orthorhombic lithium thiogallate by HSE06 => theoretical E_gap 4.23 eV; vs experimental value: band gap = 4.15 eV (orthorhombic Pna21, single crystal, optical absorption)
Ga2SnGeS6 [Fdd2] by B3LYP => unit-cell edge length a 7.403 Å, unit-cell parameter b 46.957 Å, c-axis length 12.253 Å; vs experimental value: a = 7.229, b = 45.366, c = 11.607 Å (298 K, diffraction, on the paper's own axes)